* Mg2Zn4SSe5 (space group P3m1, No. 156), neutral V_Mg center (site 1 of 2), 48-atom simulation cell: BEEF-vdW computed max. energy gap near EF 1.427 eV, computed energy separation between the highest filled and lowest empty states 0.000 eV
* BaCF (space group C2/m, No. 12): HSE06 computed max. energy gap near EF 4.611 eV, computed energy separation between the highest filled and lowest empty states 4.611 eV
* corundum-type gallium oxide, P_Ga center, 1 in every 16 substituted: HISS (remark: doubtful) computed max. energy gap near EF 3.019 eV; vs experimental value: undoped Ga2O3 (α, corundum, R-3c): band gap 5.1 eV
* SnZnSSe, Br_Se center in a sheet, dopant: Br, 25%: PBEsol (remark: doubtful: the moment doesn't fit the electron count, so bands are partly filled on this k-mesh) computed max. energy gap near EF 0.555 eV, computed energy separation between the highest filled and lowest empty states 0.000 eV
* palmierite-type Ba3Nb2O8 (space group R-3m, No. 166), Ta_Nb center, 1 in every 4 substituted: GAM computed max. energy gap near EF 4.567 eV, computed energy separation between the highest filled and lowest empty states 4.567 eV
* Sc6InN7 (space group R-3): r2SCAN+SOC computed max. energy gap near EF 1.037 eV, computed energy separation between the highest filled and lowest empty states 1.037 eV
* ZnP2O4H4 (space group Pmma), Cl substituting for O (2-fold site), 1 in 16: optPBE-vdW computed max. energy gap near EF 2.507 eV, computed energy separation between the highest filled and lowest empty states 0.664 eV
* LiInSe2 (lithium indium diselenide) (space group I4_1/amd, No. 141), Cl_Se center, 1 in every 16 substituted: HSE06 computed max. energy gap near EF 0.774 eV, computed energy separation between the highest filled and lowest empty states 0.000 eV; vs experimental value: undoped LiInSe2 (Pna21): band gap 2.86 eV
* Al3NP2 (space group Imm2, No. 44), Zn_Al center (next to 2 N), 1 in every 27 substituted: HSE06 computed max. energy gap near EF 0.966 eV, computed energy separation between the highest filled and lowest empty states 0.000 eV
* TiGe3O8 (space group P2/m), neutral O interstitial, 48-atom cell: MS-PBEl computed max. energy gap near EF 1.889 eV, computed energy separation between the highest filled and lowest empty states 1.889 eV
* melilite-type Be2Y2SiO7, neutral Be_Si center, 48-atom simulation cell: PBEsol computed max. energy gap near EF 4.915 eV, computed energy separation between the highest filled and lowest empty states 0.000 eV
* ordered Sn0.125Ge0.875 (space group P-4m2, No. 115), Al_Sn center, 1 in every 4 substituted: HSE06 computed max. energy gap near EF 0.338 eV, computed energy separation between the highest filled and lowest empty states 0.000 eV; vs experimental value: Sn0.125Ge0.875 (alloy, Fd-3m): band gap 0.46 eV (film, 295 K, photoluminescence peak)
* AlB2N3 (space group Pm), Sb substituting for N (site 4 of 6), 1 in 36: M08-HX computed max. energy gap near EF 4.922 eV, computed energy separation between the highest filled and lowest empty states 4.922 eV
* Mg3Zn3S4Te2 (space group P3m1, No. 156), Se_S center (site 2 of 4), 1 in every 12 substituted: HSE06 computed max. energy gap near EF 1.169 eV, computed energy separation between the highest filled and lowest empty states 1.169 eV
* ordered Hg0.5Zn0.5Te (space group P2, No. 3): HISS computed max. energy gap near EF 1.347 eV, computed energy separation between the highest filled and lowest empty states 1.347 eV
* wurtzite boron nitride, As_B center, 1 in every 36 substituted: HSEsol (remark: doubtful: this method may have relaxed the cell to another structure than the given one) computed max. energy gap near EF 3.788 eV, computed energy separation between the highest filled and lowest empty states 3.788 eV; vs experimental value: undoped BN (phase not stated): band gap 6.4 eV (300 K, indirect)
* CaSn2S3 (space group I4/mmm, No. 139), Bi_Sn center, 1 in every 10 substituted: HSE06 computed max. energy gap near EF 0.498 eV, computed energy separation between the highest filled and lowest empty states 0.000 eV
* In3Ga2Al3P8 (space group Cm), Tl substituting for In (site 2 of 3), 1 in 6: LDA computed max. energy gap near EF 1.025 eV, computed energy separation between the highest filled and lowest empty states 1.025 eV
* CaMg2AsSb (space group P3m1, No. 156): DSH computed max. energy gap near EF 1.603 eV, computed energy separation between the highest filled and lowest empty states 1.603 eV
* NiBi2PtO6 (space group R3, No. 146): DD-r2SCANH computed max. energy gap near EF 2.154 eV, computed energy separation between the highest filled and lowest empty states 2.154 eV, largest single-site spin moment (m_max) 1.698 μB
* A-type Y2O3 (space group P-3m1), Ta substituting for Y, 1 in 18: r2SCAN computed max. energy gap near EF 2.929 eV, computed energy separation between the highest filled and lowest empty states 0.000 eV; vs experimental value: undoped Y2O3 (Ia-3): band gap 5.6 eV (approximate value)
* ScSnF5 (space group C2/c, No. 15): HISS computed max. energy gap near EF 5.500 eV, computed energy separation between the highest filled and lowest empty states 5.500 eV
* KMgCl3 (potassium magnesium chloride) (space group P4/mbm, No. 127), neutral V_K center, 40-atom simulation cell: r2SCAN computed max. energy gap near EF 5.486 eV, computed energy separation between the highest filled and lowest empty states 0.000 eV
* Rb2ZrCl4Br2 (space group I4/m, No. 87), Hf_Zr center, 1 in every 4 substituted: GW (G0W0@r2SCAN) computed max. energy gap near EF 5.878 eV, computed energy separation between the highest filled and lowest empty states 5.878 eV; vs experimental value: undoped Rb2ZrCl4Br2 (alloy, Fm-3m): optical gap 3.78 eV (optical band gap)
* Mg2BiPO6 (space group Cmcm, No. 63), Si_Bi center, 1 in every 4 substituted: r2SCAN computed max. energy gap near EF 2.177 eV, computed energy separation between the highest filled and lowest empty states 2.177 eV
* LiCoSO4F (space group P-1), Mn substituting for Co (site 1 of 2), 1 in 4: HSE12 computed max. energy gap near EF 5.667 eV, computed energy separation between the highest filled and lowest empty states 5.667 eV, cell spin magnetic moment 14 μB, largest single-site spin moment (m_max) 4.442 μB
* RbBr2Cl (space group P-1, No. 2), I_Br center (4-fold site), 1 in every 12 substituted: LC-ωPBE (remark: doubtful: the step to a band edge, which was taken from another method's bands, may not hold here) computed max. energy gap near EF 8.183 eV, computed energy separation between the highest filled and lowest empty states 8.183 eV
* Gd7O12 (space group R-3, No. 148), S_O center (3-fold site), 1 in every 24 substituted: r2SCAN50 computed max. energy gap near EF 7.596 eV, computed energy separation between the highest filled and lowest empty states 7.596 eV, cell spin magnetic moment 98 μB, largest single-site spin moment (m_max) 6.973 μB
* Ba3SiO5 (tribarium silicate) (space group I4/mcm, No. 140), Fe_Si center, 1 in every 4 substituted: vdW-DF-cx (remark: doubtful) computed max. energy gap near EF 1.265 eV
* ordered BeSe0.5Te0.5 (space group I-42d, No. 122), P_Se center, 1 in every 16 substituted: HSE06 computed max. energy gap near EF 2.800 eV, computed energy separation between the highest filled and lowest empty states 0.000 eV
* Zn4SSe2Te (space group R3m), O substituting for S, 1 in 4: HSE06 computed max. energy gap near EF 0.596 eV, computed energy separation between the highest filled and lowest empty states 0.596 eV
* YScO3 (yttrium scandate) (space group R3, No. 146), neutral V_Sc center (site 2 of 2), 30-atom simulation cell: TASK computed max. energy gap near EF 4.735 eV, computed energy separation between the highest filled and lowest empty states 0.337 eV; vs experimental value: YScO3 (amorphous): band gap 6.0 eV (film)